{"formula": "ordered MoS0.5Te1.5", "sg": "Imm2", "case": "-0.5% biaxial strain in the (010) plane", "xc": "rev-vdW-DF2", "atomic volume [Å3/atom]": 24}
{"formula": "ordered NiGe0.5Si0.5", "sg": "Pmn2_1", "case": "-1% biaxial strain in the (010) plane", "xc": "PET-OMat-S (machine-learned potential)", "atomic volume [Å3/atom]": 13}
{"formula": "Mn3Ir2Al3", "sg": "P-6m2", "xc": "SevenNet-0 (machine-learned potential)", "atomic volume [Å3/atom]": 16}
{"formula": "ordered Mg0.25Zn0.75S0.25Se0.75", "sg": "Pm", "case": "+1% biaxial strain in the (001) plane", "xc": "DFT-LDA", "atomic volume [Å3/atom]": 22}
{"formula": "Ti2NI", "sg": "P-6m2", "xc": "DFT (PBE)", "atomic volume [Å3/atom]": 16}
{"formula": "ZnGeSe2", "sg": "R-3m", "xc": "DFT-LDA", "atomic volume [Å3/atom]": 19}
{"formula": "PbBi", "sg": "P4/mmm", "xc": "PBE+D3", "atomic volume [Å3/atom]": 32}
{"formula": "In3Al2BP6", "sg": "Cm", "xc": "SevenNet-0 (machine-learned potential)", "atomic volume [Å3/atom]": 21}
{"formula": "NbMo", "sg": "Pm-3m", "xc": "DFT (PBEsol)", "atomic volume [Å3/atom]": 16}
{"formula": "InGaAl2P4", "sg": "Cm", "xc": "DFT (PBE)", "atomic volume [Å3/atom]": 22}
{"formula": "TiVWGe6", "sg": "P2", "xc": "DFT (PBE)", "atomic volume [Å3/atom]": 15}
{"formula": "Pt3Ni3Al2", "sg": "Pmmm", "case": "+2.4% biaxial strain in the (001) plane", "xc": "PET-OMat-S (machine-learned potential)", "atomic volume [Å3/atom]": 13}
{"formula": "LiMn4O8", "sg": "R-3m", "measured": "LiMn4O8 (P213): volume 10.42 Å³/atom (293 K, diffraction)", "xc": "DFT (PBEsol)", "atomic volume [Å3/atom]": 11}
{"formula": "BiI3", "sg": "P-3", "case": "+1.2% biaxial strain in the (0001) plane", "measured": "unstrained BiI3 (P-3): volume 41.94 Å³/atom (diffraction)", "xc": "PBE+D3(BJ)", "atomic volume [Å3/atom]": 46}
{"formula": "MoP", "sg": "P-6m2", "measured": "volume 14.35 Å³/atom (diffraction)", "xc": "vdW-DF-cx", "atomic volume [Å3/atom]": 14}
{"formula": "BaSrTi2O6", "sg": "P4/mmm", "case": "at 3 GPa", "xc": "MACE-MPA-0 (machine-learned potential)", "atomic volume [Å3/atom]": 12}
{"formula": "Ga6AsN5", "sg": "P31m", "case": "-0.8% biaxial strain in the (0001) plane", "xc": "GFN1-xTB (tight binding)", "atomic volume [Å3/atom]": 14}
{"formula": "ordered HgSe0.8Te0.2", "sg": "I-4m2", "case": "-2% uniaxial strain along [001]", "xc": "MACE-MPA-0 (machine-learned potential)", "atomic volume [Å3/atom]": 32}
{"formula": "CoAgAl2", "sg": "P4/mmm", "xc": "DFT (PBEsol)", "atomic volume [Å3/atom]": 14}
{"formula": "ZnSnAs2", "sg": "P3m1", "measured": "ZnSnAs2 (I-42d): volume 25.04 Å³/atom (diffraction)", "xc": "PBE+D3(BJ)", "atomic volume [Å3/atom]": 26}
{"formula": "Zr2Ni3Ge2Si2", "sg": "Cmce", "xc": "DFT (PBE)", "atomic volume [Å3/atom]": 14}
{"formula": "ordered PbHf0.5Zr0.5O3", "sg": "P4mm", "case": "-0.8% biaxial strain in the (110) plane", "xc": "DFT (PBEsol)", "atomic volume [Å3/atom]": 14}
{"formula": "fcc Ag", "measured": "volume 17.06 Å³/atom (diffraction)", "xc": "SCAN", "atomic volume [Å3/atom]": 17}
{"formula": "ordered Ge0.75Si0.25O2", "sg": "C2/m", "case": "+0.75% uniaxial strain along [100]", "xc": "DFT (PBEsol)", "atomic volume [Å3/atom]": 9}
{"formula": "alpha-CsSnI3", "sg": "Pm-3m", "case": "-1% uniaxial strain along [001]", "measured": "unstrained CsSnI3 (Pnma): volume 43.59 Å³/atom (300 K, diffraction)", "xc": "DFT (r2SCAN)", "atomic volume [Å3/atom]": 48}
{"formula": "KLaTe2", "sg": "R-3m", "case": "-3% uniaxial strain along [1-100]", "measured": "unstrained KLaTe2 (R-3m): volume 38.36 Å³/atom (diffraction)", "xc": "MACE-MPA-0 (machine-learned potential)", "atomic volume [Å3/atom]": 40}
{"formula": "wurtzite BN", "case": "-0.8% biaxial strain in the (10-10) plane", "measured": "unstrained BN (F-43m): volume 5.91 Å³/atom (diffraction)", "xc": "non-SCC DFTB (tight binding)", "atomic volume [Å3/atom]": 6}
{"formula": "ordered YIn0.5Ga0.5O3", "sg": "P-6m2", "xc": "DFT (PBEsol)", "atomic volume [Å3/atom]": 13}
{"formula": "AgCuAl", "sg": "Imm2", "case": "+2% uniaxial strain along [001]", "xc": "MACE-MPA-0 (machine-learned potential)", "atomic volume [Å3/atom]": 15}
{"formula": "Pb2SnSe3", "sg": "P-3m1", "case": "at 3 GPa", "xc": "MACE-MPA-0 (machine-learned potential)", "atomic volume [Å3/atom]": 28}
{"formula": "cubic perovskite BaRuO3", "sg": "Pm-3m", "measured": "BaRuO3 (R-3m): volume 13.78 Å³/atom (diffraction)", "xc": "DFT (PBEsol)", "remark": "doubtful", "atomic volume [Å3/atom]": 13}
{"formula": "ordered W0.5Mo0.5PAs", "sg": "Cm", "case": "-1% uniaxial strain along [001]", "xc": "PET-MAD-S 1.6 (machine-learned potential)", "atomic volume [Å3/atom]": 16}